DFT results

Experiment gives CdTe (F-43m) a highest zone-centre phonon of 141 cm⁻¹ (Raman scattering).
Task: estimate the optB88-vdW result for wurtzite CdTe (P6_3mc, hexagonal) (remark: without LO-TO splitting).
Answer: highest zone-center phonon frequency 138 cm⁻¹

Q: What does DFT (PBEsol) give for B5N4As (I-4m2) (remark: without LO-TO splitting)?
A: The highest zone-center phonon frequency is 1095 cm⁻¹.

Task: estimate the DFT (PBEsol) result for BaB2ZrO6 (R-3) (remark: without LO-TO splitting).
Answer: highest zone-center phonon frequency 1240 cm⁻¹

Q: What does DFT-LDA give for trigonal ordered Rb0.5K0.5ZnBi (P-3m1, trigonal) (remark: without LO-TO splitting)?
A: The highest zone-center phonon frequency is 184 cm⁻¹.

Q: What does vdW-DF-cx give for orthorhombic O (Cmcm, orthorhombic) (remark: without LO-TO splitting)?
A: The highest zone-center phonon frequency is 1523 cm⁻¹.

Task: estimate the HSE06 hybrid DFT result for tetragonal ordered PbSe0.5Te0.5 (P4/nmm, tetragonal) (+1.6% (001) biaxial strain) (remark: without LO-TO splitting).
Answer: highest zone-center phonon frequency 126 cm⁻¹

Q: What does HSE06 hybrid DFT give for RuAgZn2 (P4/mmm) (on the lattice of RuCuZn2) (remark: without LO-TO splitting)?
A: The highest zone-center phonon frequency is 277 cm⁻¹.

Task: estimate the PET-OMAD-S (machine-learned potential) result for TaWTiRu (F-43m) (remark: without LO-TO splitting).
Answer: highest zone-center phonon frequency 286 cm⁻¹

Task: estimate the WC result for cubic SnMnF6 (Fm-3m, cubic) (remark: not the ground state; without LO-TO splitting).
Answer: highest zone-center phonon frequency 557 cm⁻¹

Task: estimate the PET-OMat-S (machine-learned potential) result for BaRhCoAs2 (I-4m2) (remark: without LO-TO splitting).
Answer: highest zone-center phonon frequency 257 cm⁻¹

Q: What does PET-OMAD-S+D3(BJ) (machine-learned potential) give for SrSeS (Cmcm) (remark: without LO-TO splitting)?
A: The highest zone-center phonon frequency is 337 cm⁻¹.

Task: estimate the SevenNet-0 (machine-learned potential) result for SnSiC (P-3m1) (+3% uniaxial strain along [1-100], other dimensions held) (remark: without LO-TO splitting).
Answer: highest zone-center phonon frequency 1235 cm⁻¹

Q: What does r2SCAN meta-GGA give for Ti3Co2Cu (P4/mmm) (+1.5% biaxial strain in the (001) plane) (remark: without LO-TO splitting)?
A: The highest zone-center phonon frequency is 290 cm⁻¹.

Q: What does HSE06 hybrid DFT give for monoclinic Ga2Cs2As2O (C2/m, monoclinic) (+2.25% shear deformation between [100] and [010]) (remark: without LO-TO splitting)?
A: The highest zone-center phonon frequency is 649 cm⁻¹.

Q: What does PET-OMat-S (machine-learned potential) give for Ga7P3As2Sb2 (R3m) (+2.4% shear strain between [11-20] and [0001]) (remark: without LO-TO splitting)?
A: The highest zone-center phonon frequency is 348 cm⁻¹.

Q: What does DFT-LDA give for trigonal ordered ZrS0.5Se0.5Te (P3m1, trigonal) (remark: without LO-TO splitting)?
A: The highest zone-center phonon frequency is 297 cm⁻¹.

Q: What does DFT-LDA give for orthorhombic ordered PbSe0.6Te0.4 (Immm, orthorhombic) (remark: without LO-TO splitting)?
A: The highest zone-center phonon frequency is 140 cm⁻¹.

Q: What does rVV10 give for triclinic ordered AlTe0.75Se0.25At (P1, triclinic) (at 0.5 gigapascals) (remark: without LO-TO splitting)?
A: The highest zone-center phonon frequency is 364 cm⁻¹.

Q: What does r2SCAN meta-GGA give for cubic Cr2Ta (Fd-3m, cubic) (remark: without LO-TO splitting)?
A: The highest zone-center phonon frequency is 416 cm⁻¹.

Q: What does HSE06 hybrid DFT give for orthorhombic PdY (Cmcm, orthorhombic) (remark: without LO-TO splitting)?
A: The highest zone-center phonon frequency is 168 cm⁻¹.

Q: What does PET-OMat-S (machine-learned potential) give for tetragonal ScPS (P4/nmm, tetragonal) (remark: without LO-TO splitting)?
A: The highest zone-center phonon frequency is 304 cm⁻¹.

Task: estimate the r2SCAN meta-GGA result for rhombohedral SnHf2N (R-3m, rhombohedral) (fixed Ti2SnN cell) (remark: without LO-TO splitting).
Answer: highest zone-center phonon frequency 627 cm⁻¹

Task: estimate the r2SCAN meta-GGA result for double perovskite NbScBa2O6 (Fm-3m, cubic) (at 16 gigapascals) (remark: without LO-TO splitting).
Answer: highest zone-center phonon frequency 891 cm⁻¹

Q: What does DFT (PBEsol) give for monoclinic Ta2O5 (C2/m, monoclinic) (remark: without LO-TO splitting)?
A: The highest zone-center phonon frequency is 989 cm⁻¹.

Task: estimate the DFT (PBEsol) result for trigonal ordered Mg0.25Cd0.75S0.75Se0.25 (P3m1, trigonal) (-1.2% (0001) biaxial strain) (remark: without LO-TO splitting).
Answer: highest zone-center phonon frequency 322 cm⁻¹

Task: estimate the DFT (PBEsol) result for trigonal GaMgTlCl6 (P312, trigonal) (remark: without LO-TO splitting).
Answer: highest zone-center phonon frequency 304 cm⁻¹

Q: What does DFT (PBEsol) give for orthorhombic VTi2Si3 (Amm2, orthorhombic) (+0.8% (100) biaxial strain) (remark: without LO-TO splitting)?
A: The highest zone-center phonon frequency is 408 cm⁻¹.

Task: estimate the PET-OMAD-S (machine-learned potential) result for trigonal Be2MgN2 (P-3m1, trigonal) (remark: without LO-TO splitting).
Answer: highest zone-center phonon frequency 803 cm⁻¹

Task: estimate the SevenNet-l3i5 (machine-learned potential) result for tetragonal ordered CdSn0.5Si0.5Sb2 (I-4, tetragonal) (remark: without LO-TO splitting).
Answer: highest zone-center phonon frequency 282 cm⁻¹

Task: estimate the r2SCAN meta-GGA result for rhombohedral TiIn2ZnO6 (R3, rhombohedral) (uniaxial [0001] strain of -3%) (remark: without LO-TO splitting).
Answer: highest zone-center phonon frequency 683 cm⁻¹

Q: What does SevenNet-0 (machine-learned potential) give for chalcopyrite ZnSiN2 (remark: without LO-TO splitting)?
A: The highest zone-center phonon frequency is 838 cm⁻¹.

Task: estimate the DFT (PBEsol) result for rhombohedral Sn4Cu2In (R-3m, rhombohedral) (remark: without LO-TO splitting).
Answer: highest zone-center phonon frequency 153 cm⁻¹